DFT results

## HgSrO2, film, in (11-20) orientation,, film thickness ~12 Å
r²SCAN results
electron affinity (EA): 2.12 eV

## Ag2Te2Se (C2/m)
mBEEF results
DOS within ~0.2 eV of E_F: 0.518 states/eV per atom

## ZnSr4 (No. 221), neutral Sr vacancy defect (12-fold site), in the strontium-rich limit, using a cell of 35 atoms
BEEF-vdW results
remark: doubtful: it includes the strain energy of another functional's geometry
ΔE_f: 0.79 eV

## Zn2SSe (No. 6)
rev-vdW-DF2 results
computed largest gap near E_F: 1.339 eV
computed gap between the highest occupied and lowest unoccupied levels: 1.339 eV

## Cu4TiMg (No. 123), neutral antisite Ti on the Mg sublattice, 24-atom simulation cell, with respect to the elemental phases
MACE-MPA-0 (machine-learned potential) results
ΔE_f: -0.09 eV

## BiScTe3 (No. 160)
PET-OMAD-S+D3(BJ) (machine-learned potential) results
bulk modulus K: 47 GPa

## Cu2TlCsCl4 (No. 23), (100) facet, 11.1 Å slab
HSE06 results
computed energy band gap: 4.27 eV

## VFe4Pt5 (P4/mmm)
PBEsol results
DOS within ~0.2 eV of E_F: 0.687 states/eV per atom
spin polarization near the Fermi level: -13.90 %
VRH shear modulus G: 117.5 GPa
Young's modulus (Voigt–Reuss–Hill average): 302.3 GPa
single-crystal elastic constant C11: 454.2 GPa
single-crystal elastic constant C12: 84.61 GPa

## Ba2As (No. 225), (110) facet, 8.2 Å slab
HSE06 results
DOS within ~0.2 eV of E_F: 0.844 states/eV per atom

## Ag2SrBaP2 (No. 164), Ge atom occupying a P lattice site, substituted fraction x = 1/8
PBEsol+D3 results
remark: doubtful: it includes the strain energy of another functional's geometry
substitution energy E_sub: 1.18 eV

## Ga2InB2Sb5 (No. 160), (11-20) facet, 6.1 Å slab
r²SCAN results
electron affinity (EA): 4.19 eV

## beta-Mn-type Al2Mo3C, P atom occupying a C lattice site, substituted fraction x = 1/4
MS0 results
remark: doubtful: it includes the strain energy of another functional's geometry
substitution energy E_sub: -0.12 eV

## Pd3Se2 (No. 155)
LDA results
remark: doubtful: it includes the strain energy of another functional's geometry
heat of formation: -0.30 eV/atom

## ScY4S4 (No. 87)
r²SCAN results
DOS within ~0.4 eV of E_F: 0.559 states/eV per atom

## Cu2Pt7Ba3 (No. 166), neutral Pt vacancy defect (7-fold site), 36 atoms per supercell
r²SCAN results
DOS within ~0.4 eV of E_F: 0.395 states/eV per atom

## Ga4PtRu2 (No. 139), neutral antisite Ru on the Ga sublattice, 28 atoms per supercell
r²SCAN results
DOS within ~0.4 eV of E_F: 0.492 states/eV per atom

## FeMnYGe2 (No. 119), (100) facet, 5.8 Å slab
HSE06 results
DOS within ~0.2 eV of E_F: 0.346 states/eV per atom
spin polarization near the Fermi level: 43.56 %
maximum site-projected spin moment: 4.013 Bohr magnetons

## Zn2IrGe (No. 194), (0001) facet, 16.4 Å slab
WC results
DOS within ~0.2 eV of E_F: 0.206 states/eV per atom

## NaBTiO4 (No. 82), (100) facet, 4.9 Å slab
MACE-MPA-0 (machine-learned potential) results
surface energy γ: 0.52 J/m2

## L12-ordered Pt3Cr, Ag atom occupying a Cr lattice site, substituted fraction x = 1/8
HSE06 results
remark: doubtful
total spin moment m_s of the cell: 23.34 Bohr magnetons

## RuB (Immm)
r²SCAN results
volume per atom: 10.3 A^3/atom

## La8As3PSe4 (No. 166), S atom occupying a Se lattice site (site 1 of 2), substituted fraction x = 1/8
PBEsol results
DOS within ~0.4 eV of E_F: 0.431 states/eV per atom

## NaRbSe (No. 129), (100) facet, 9.6 Å slab
HSE06 results
computed minimum direct band gap: 2.580 eV

## ZnCaO2 (No. 62), (001) facet, 10.7 Å slab
HISS results
computed energy band gap: 4.22 eV

## HfNi6Ge4 (No. 187)
HSE06 results
DOS within ~0.4 eV of E_F: 0.350 states/eV per atom

## BiF3 (No. 62), neutral H interstitial, 32 atoms per supercell
SOGGA results
total spin moment m_s of the cell: 1 Bohr magnetons
maximum site-projected spin moment: 0.383 Bohr magnetons

## Mo4WTa3 (No. 123), neutral Ta vacancy defect (site 1 of 2), 32-atom simulation cell, with respect to the elemental phases
PBEsol results
ΔE_f: 5.06 eV

## RuAsSe (No. 14)
r²SCAN results
heat of formation: -0.49 eV/atom

## CdAlSbTe (R3m), Ag substituting for Cd, 1 in 7
LDA results
remark: doubtful: it includes the strain energy of another functional's geometry
substitution energy E_sub: 1.03 eV

## FeNaCs2Cl6 (No. 139)
r2SCAN+rVV10 results
maximum site-projected spin moment: 4.066 Bohr magnetons
observed: FeNaCs2Cl6 (Fm-3m): ordered moment 3.4 μB (for Fe, 1.5 K, neutron powder diffraction)

## La4Zn3Ga (R-3m)
r2SCAN+SOC results
DOS within ~0.2 eV of E_F: 1.054 states/eV per atom

## Pd9FeZr2 (No. 123), neutral C interstitial, 24 atoms per supercell
r2SCAN+rVV10 results
remark: doubtful: the average over energy may be far from the value at the Fermi level itself, and can even change the other way
DOS within ~0.4 eV of E_F: 0.325 states/eV per atom